{"compound": "Ti4TaC4", "space_group": "I4/m", "system": "neutral Ta vacancy, 36-atom cell, from the pure elements", "method": "DFT-r2SCAN", "ΔEf [eV]": 4.63}
{"compound": "TaW5", "space_group": "C2/m", "method": "DFT-HSE06", "remark": "doubtful: it includes the strain energy of another functional's geometry", "ΔHf [eV per atom]": -0.08}
{"compound": "roquesite (InCuS2)", "system": "gadolinium-on-indium substitution (GdIn), substitution level 1/8", "method": "DFT-PBEsol", "lattice parameter a [Å]": 5.494, "lattice parameter c [Å]": 11.12, "mean distance between the dopant and its 4 nearest neighbours [Å]": 2.613, "volume change per atom [%]": 1.104}
{"compound": "ordered Nb2Co2GaSb0.5As0.5", "space_group": "I-4, no. 82", "method": "DFT-r2SCAN", "remark": "doubtful", "electron band mass [m₀]": 0.46}
{"compound": "Ga5As3Se3", "space_group": "Pmm2", "method": "DFT (LDA)", "remark": "doubtful: the gap is so narrow that the bands may be inverted", "electron band mass [m₀]": 0.06}
{"compound": "FeMoV2", "space_group": "Fm-3m, no. 225", "system": "ruthenium-on-iron substitution (Ru_Fe), substitution level 1/8", "method": "DFT-PBEsol", "DOS within ~0.4 eV of EF [states/eV per atom]": 0.772}
{"compound": "Al2PtCo2IrMn2", "space_group": "P-4m2, no. 115", "system": "nickel-on-cobalt substitution (NiCo) (site 1 of 2), substitution level 1/8", "method": "DFT-r2SCAN", "DOS within ~0.4 eV of EF [states/eV per atom]": 0.351, "spin polarization near EF [%]": 41.81, "net μ_spin per cell [μB]": 37.45, "largest single-site spin moment (m_max) [μB]": 3.552}
{"compound": "Cr2FeS4", "space_group": "C2/m, no. 12", "method": "MACE-MPA-0 (machine-learned potential)", "average volume per atom [Å³ per atom]": 14.8, "observed": "Cr2FeS4 (Fd-3m): volume 17.85 Å³/atom (diffraction)"}
{"compound": "Sn2CdPbSe4", "space_group": "C2/m, no. 12", "method": "DFT-r2SCAN", "bulk modulus K [GPa]": 48}
{"compound": "h-BN", "system": "two-dimensional (2D) nanosheet, thickness of 5 layers", "method": "DFT-HSE06", "EA [eV]": 1.00, "observed": "BN (cubic, F-43m): electron affinity -0.3 eV"}
{"compound": "Ag2S", "space_group": "P212121", "system": "(001) surface, 7.1 Å film", "method": "DFT-r2SCAN", "calculated minimum vertical band gap [eV]": 0.753, "observed": "bulk Ag2S (P21/c): band gap 1.0 eV (diffuse reflectance spectroscopy)"}
{"compound": "rock-salt ZrN", "system": "lithium-on-zirconium substitution (LiZr), 6.25% Li-doped", "method": "DFT-PBEsol", "DOS within ~0.4 eV of EF [states/eV per atom]": 0.311}